We ran r2SCAN+D3(BJ) on Ti2V3C4 in #12 (P = 4 GPa) and found that its average volume per atom is 10.0 Å3/atom.
We ran r2SCAN+D3(BJ) on AuGaTe2 in P1 (+1% biaxial strain in the (001) plane) and found that its average volume per atom is 29.8 Å3/atom.
We ran HSE on MgZn2CdTe2Se2 in Pm and found that its average volume per atom is 28.4 Å3/atom.
When Li2Ga2Se3S in C2 is calculated with rev-vdW-DF2, the average volume per atom is 22.9 Å3/atom.
We ran r2SCAN+D3(BJ) on KTaO3 in #221 and found that its average volume per atom is 12.6 Å3/atom. In the lab, KTaO3 (Pm-3m) shows a volume of 12.69 Å³/atom (298 K, diffraction).
When ZrOTe in #129 is calculated with OFR2, the average volume per atom is 19.8 Å3/atom.
We ran GGA-PBEsol on Pb5S2Se2Te in #160 (ε_[0001] = +1%, uniaxial) and found that its average volume per atom is 28.3 Å3/atom.
When Mn2CoZn in #99 (P = 5 GPa) is calculated with r²SCAN, the average volume per atom is 12.6 Å3/atom.